Simulation summary

crystal; symmetry; system; method; remark; result; measured
ordered InP0.5Sb0.5(11-20) surface; R3m; slab thickness = 8.8 Å; DFT-PBE; -; ionization energy 4.83 eV; -
HfSn3S8; C2/m; ultrathin sheet, 2L; r2SCAN+D3(BJ); -; ionization energy 6.92 eV; -
NbMoSe4; Cm; sheet, 2 layers; r2SCAN+rVV10; -; E_vac − EF 5.73 eV; -
beta-cuprous chloride; -; -; MACE-MPA-0 (machine-learned potential); -; volume per atom 20.1 Å³ per atom; volume = 21.25 Å³/atom (diffraction)
YSc2In2N5(110) surface; C2/m; slab thickness = 9.4 Å; DFT (r2SCAN); -; EA 3.17 eV; -
ordered Hf0.5Ti0.5S2; P2/m; ultrathin sheet, 2L; DFT (LDA); doubtful: the gap is so narrow that the bands may be inverted; reciprocal of the direction-averaged inverse hole effective mass 0.181 m₀; -
ordered In0.25Ga0.25Al0.5P(11-20) surface; P3m1; slab thickness = 5.9 Å; HSE06@PBE; -; ionization energy 6.09 eV; -
HfBiZn(110) surface; P4/mmm; slab thickness = 9.1 Å; DFT-PBE; doubtful: the cells may differ in a second way, such as a distortion that only some of them made, so their differences needn't come from the stated change; E_vac − EF 3.90 eV; -
ordered Ba0.5Ca0.5(110) surface; Pm-3m; slab thickness = 19.6 Å; PBEsol+D3(BJ); doubtful: it includes the strain energy of another functional's geometry; surface energy γ 0.54 J/m2; -
TiReSi; P-62m; neutral Si vacancy (6-fold site), supercell size: 27 atoms; DFT-PBE; -; density of states within about 0.4 eV of the Fermi energy 0.588 states/eV per atom; -
ordered CdSe0.75S0.25; Pm-3m; -; RPBE+D3; -; density of states within about 0.4 eV of the Fermi energy 0.123 states/eV per atom; -
PbSeO3; P21/m; (001) surface, 6.4 Å film; DFT-PBEsol; doubtful: it includes the strain energy of another functional's geometry; surface energy γ 0.18 J/m2; -